Q: What does GGA-PBEsol give for ordered Sc$_{0.25}$Ga$_{0.75}$N in P$\bar{4}$3m?
A: The calculated minimum vertical band gap is 2.497 eV.

Q: What does DFT-LDA give for Br$_{4}$C in C2/c (at p = 8 GPa)?
A: The V/N is 20.1 A^3/atom.

Q: What does rMS-RPBEl give for BiKMg$_{2}$RbSb in C2?
A: The calculated energy gap is 1.23 eV.

Task: estimate the GGA-PBEsol result for AgCdCuY in F$\bar{4}$3m.
Answer: N(E) within ~0.2 eV of E$_{F}$ 0.702 states/eV per atom and average Fermi velocity 4.905 10⁵ m/s

Q: What does HSE12s give for a nanosheet of GeSeTe (remark: doubtful)?
A: The work function φ is 5.49 eV.

Q: What does r2SCAN meta-GGA give for Mn4CdGaC2 in P-6m2?
A: The heat of formation is -0.13 eV per atom.

Task: estimate the r2SCAN meta-GGA result for ordered W$_{0.75}$Mo$_{0.25}$O$_{3}$ in Pmm2 (at p = 8 GPa).
Answer: longest W bond length in the first coordination shell 1.882 Å and volumetric strain -4.307 %

Q: What does PET-MAD-S 1.6 (machine-learned potential) give for InMoO$_{2}$ in R$\bar{3}$m (remark: without LO-TO splitting)?
A: The highest Γ-point phonon frequency is 597 cm^-1.

Q: What does HSE06 hybrid DFT give for Ge$_{2}$Li$_{2}$S$_{3}$ in C2/m?
A: The calculated minimum vertical band gap is 1.803 eV and the median optical transition energy is 4.503 eV.

Task: estimate the r2SCAN meta-GGA result for AgCNS in C2/c.
Answer: direction-averaged hole mass m$_{h}$ (harmonic mean) 1.358 m0

Task: estimate the r2SCAN meta-GGA result for Mn$_{3}$Pd$_{5}$ in P4/mmm (AFM stacking of FM (110) layers).
Answer: V/N 14.8 A^3/atom

Q: What does r2SCAN meta-GGA give for La$_{2}$NiO$_{6}$V in R$\bar{3}$ (+0.5% (0001) biaxial strain) (remark: not the ground state)?
A: The magnetization M is 0.30 μB per atom.

Q: What does GGA-PBEsol give for delafossite AgInO2 in R-3m?
A: The lowest zone-centre optic mode frequency (negative when imaginary) is 84.17 cm^-1.

Task: estimate the DFT-LDA result for α-BaCu$_{2}$Se$_{2}$ (+3% (001) biaxial strain).
Answer: V/N 21.0 A^3/atom
When unstrained BaCu2Se2 (Pnma) is measured, the volume is 21.75 Å³/atom (diffraction).

Q: What does DFT-LDA give for MoO$_{3}$ in Cmcm (+0.8% (100) biaxial strain)?
A: The V/N is 12.1 A^3/atom.
When unstrained MoO3 (Pnma) is measured, the volume is 12.68 Å³/atom (diffraction).

Task: estimate the CHGNet 0.3.0 (machine-learned potential) result for F$_{6}$MoPb in R$\bar{3}$.
Answer: C$_{44}$ 18.76 GPa, isotropic Poisson ratio (VRH) 0.134, polycrystalline longitudinal sound velocity 2.359 km s⁻¹, transverse sound velocity v$_{t}$ of the polycrystalline aggregate 1.534 km s⁻¹ and Debye temperature from elastic constants 191.8 K